- (0001) corundum-type In₂S₃ surface, 11.7 Å thin film: RPBE computed smallest direct gap 1.012 eV [lab value: bulk In2S3 (β, I41/amd): smallest direct gap 2.03 eV (300 K, optical)]
- pyrochlore-type La₂Zr₂O₇: GGA-PBE formation energy -3.51 eV/atom [lab value: formation enthalpy -4102 kJ/mol, or -3.865 eV/atom (powder, 298 K, high-temperature oxide melt drop solution calorimetry)]
- Si₃CGe₂ in Cm, neutral germanium on the carbon site, 30-atom simulation cell, with respect to the elemental phases: PET-OMAD-S (machine-learned potential) formation energy -0.10 eV
- MgZnSiS₄ in Imma: MACE-MPA-0 (machine-learned potential) volume 19.0 Å³/atom